Simulation summary

formula; space group; case; functional; remark; ionization potential [eV]; experimental value
monoclinic MgZn₃O₄; Cm; (010) facet, thickness t = 6.5 Å; RPBE; -; 5.46; -
trigonal InGaSe₂; P3m1; atomically thin sheet, 1-layer slab; r2SCAN+D3(BJ); doubtful; 6.12; -
TiO₂-II; -; (100) facet, thickness t = 11.3 Å; PBE; -; 7.73; TiO2 (anatase, I41/amd): ionisation energy = 7.3 eV (valence band maximum relative to vacuum)
tetragonal BaSrTiO₄; I4mm; (100) facet, thickness t = 7.9 Å; PBE; -; 3.70; -
SiSeS; -; sheet; r²SCAN; -; 6.47; -
wurtzite ZnS; P63mc; (11-20) surface, 7.7 Å film; PBE; -; 6.22; ZnS (phase not stated): ionisation energy = 7.5 eV (photothreshold)
α-AgGaO₂; R3̄m; (112̄0) facet, thickness t = 6.0 Å; HSE06@PBE; -; 6.38; -
cubic ZnTe; -; (110) facet, thickness t = 10.9 Å; HSE06@PBE; -; 5.69; ionisation energy = 5.76 eV ((110) face)
CsRbI₂; -; (112̄0)-oriented slab, roughly 11 Å in thickness, a {110} face of the cubic parent, outermost rubidium substituted with sodium; revPBE+D3(BJ); -; 5.30; -
cubic diamond (C); -; (111) facet, H-passivated thin film, t = 10.3 Å; PBEsol; -; 3.57; -
monoclinic Hf₂TiS₆; C2/m; atomically thin sheet, 1-layer slab; r2SCAN+D3(BJ); -; 6.50; -
trigonal Ga₂SeS; P3m1; atomically thin sheet, 3 monolayers; HSE06@PBE; doubtful; 5.56; -
diaspore (HAlO2); Pnma; (010) surface, 7.1 Å film; WC; -; 6.59; -
trigonal SiGe; P3m1; (112̄0) facet, H-passivated thin film, t = 5.9 Å; PBE; -; 4.45; -
monoclinic ZnGeCl₆; C2; atomically thin sheet, 1-layer slab; r2SCAN+D3(BJ); -; 8.03; -
CdHg4ZnSe6; Cm; (010) surface, 12.8 Å film; PBE+D3(BJ); -; 5.47; -
orthorhombic SiMoN₂H₄; Amm2; atomically thin sheet, 2 monolayers; HSE06@PBE; -; 6.93; -
monoclinic Sn₂SSe; P2₁/m; atomically thin sheet, 2 monolayers; rev-vdW-DF2; -; 4.57; -
rutile GeO₂; -; (001) facet, thickness t = 5.8 Å; PBEsol; -; 8.16; -
alpha-GeSe; Pnma; atomically thin sheet, 1-layer slab; HSE06@PBE; -; 4.70; GeSe (orthorhombic layered, Pnma): ionisation energy = 5.48 eV (XPS)
monoclinic CdHgZnS₃; Cm; (010) facet, thickness t = 6.1 Å; PBE+D3; -; 5.66; -
Sb₂SSeTe; -; V(Te)⁰ center (6-fold site) in a sheet, 20 atoms/cell; MS2; doubtful; 5.11; -
Cr₂SOBr₂; -; atomically thin sheet; PBEsol; doubtful; 5.54; -
gamma-GaSe; -; atomically thin sheet, 1-layer slab; PBE+D3(BJ); -; 5.85; GaSe (P-6m2): ionisation energy = 5.4 eV (ultraviolet photoemission in ultrahigh vacuum)
GeSiO4; P21; (100) surface, 4.4 Å film; PBEsol; -; 8.37; -
Cu2S; P43212; (001) surface, 7.8 Å film; HSE06; -; 5.39; -
monoclinic MgHg₂Zn₃O₆; C2; (100) facet, thickness t = 5.1 Å; PBE; -; 5.97; -
rhombohedral SnGeSeTe; R3m; (112̄0) facet, thickness t = 8.5 Å; MS2; -; 4.90; -
orthorhombic Al₃AsSb₂; Imm2; (010) facet, thickness t = 19.0 Å; PBEsol; -; 4.82; -
InGa3P4; Cm; (010) surface, 5.9 Å film; PBE+D3(BJ); -; 5.31; -
Cd2SSe; R3m; (11-20) surface, 4.2 Å film; rev-vdW-DF2; -; 5.96; -
rhombohedral Cd₅SSe₂Te₂; R3m; (112̄0) facet, thickness t = 8.9 Å; PBE; -; 5.55; -